Simulation summary

| crystal | symmetry | system | experiment | method | remark | result |
|---|---|---|---|---|---|---|
| Y12Ni5Ga2 | Imm2 | - | - | r2SCAN | - | volume 24.4 Å³/atom |
| Li₂ZnO₂ | Pm, No. 6 | - | - | r2SCAN | - | energy of formation -1.76 eV/atom |
| RbNaZrF₆ | P4/nmm, No. 129 | - | - | PBEsol | - | energy of formation -3.39 eV/atom |
| TmCu₂Ge₂ | I4/mmm, No. 139 | - | - | r2SCAN | 4f moments left out | net moment 0.00 μB/atom |
| AgBiS2 | P-3m1 | - | AgBiS2 (alloy, Fm-3m): band gap 0.98 eV (295 K, UV-Vis-NIR absorption) | r²SCAN+D4 | - | calculated band gap 1.03 eV |
| TiVSi | P4/nmm, No. 129 | - | - | r2SCAN | - | net moment 0.00 μB/atom |
| RbZn4P3 | P4/mmm | - | volume 20.74 Å³/atom (200 K, diffraction) | PBE | - | volume 21.2 Å³/atom |
| Li4Mn2P2S | P4/nmm | - | - | r2SCAN | - | energy of formation -1.02 eV/atom |
| MnNiRhSn | F4̄3m, No. 216 | - | - | PBE | - | density 9.36 g/cm³; energy above competing phases 74 meV/atom; cohesive energy 4.62 eV/atom; states at Fermi level 0.78 per eV per atom |
| Ho₂PtCu₃Si₄ | P4̄m2, No. 115 | - | - | r2SCAN | - | energy of formation -0.76 eV/atom |
| Li₂Ni₇Si₃ | I4/mmm, No. 139 | - | - | LDA | - | energy of formation -0.55 eV/atom |
| CaGa₂N₂ | R3̄m, No. 166 | - | - | r2SCAN | - | net moment 0.00 μB/atom |
| Mg₆ZnMnO₈ | P4/mmm, No. 123 | - | - | r²SCAN+U | - | volume 9.6 Å³/atom |
| LiPbBr₃ | R3c, No. 161 | gap: HSE06, wavelength: 589, thickness: 500 | - | an independent-particle absorption spectrum with spin-orbit coupling (PBE, with HSE06's shift) | - | calculated height of the onset of absorption above the band gap with spin-orbit coupling 0.07 eV; spread of the onset of absorption between polarisations with spin-orbit coupling 0.00 eV; absorption coefficient at 589 nm with spin-orbit coupling 0.00 per μm; limiting solar efficiency of a film 500 nm thick with spin-orbit coupling 1.4 %; refractive index at 589 nm with spin-orbit coupling 2.32; birefringence at 589 nm with spin-orbit coupling 0.081 |
| NaEuO2 | R-3m | - | - | HISS | - | calculated band gap by HISS 4.74 eV; calculated excess of the least direct gap over the band gap by HISS 0.41 eV |
| Sr₂ScO₃F | P4/nmm, No. 129 | - | - | DD-r²SCANH with spin-orbit coupling | - | excess of the least direct gap over the band gap by DD-r2SCANH 0.27 eV |